First-principles data

Q: What does r²SCAN give for tetragonal TiPd2 (space group I4/mmm, no. 139) ([001] axis strained uniaxially by -2%) (remark: without LO-TO splitting)?
A: The highest optical phonon frequency at Γ is 217 1/cm.

Q: What does HSE06 give for β-trisilicon tetranitride (space group P6_3/m, no. 176) (strained +1.12% in shear between [0001] and [11-20])?
A: The lowest zone-center optical phonon frequency (negative if imaginary) is 182.9 1/cm.

Q: What does LDA give for Pd2CuIn (space group I4/mmm)?
A: The electronic DOS in a window of about ±0.2 eV centered on the Fermi energy is 0.249 states/eV per atom and the mean magnitude of the group velocity on the Fermi surface is 10.12 10⁵ m/s.

Measurements on TeSeO4 (P1) find a volume of 15.14 Å³/atom (diffraction).
Task: estimate the r²SCAN result for orthorhombic TeSeO4 (space group C222_1, no. 20).
Answer: mean atomic volume 15 Å^3/atom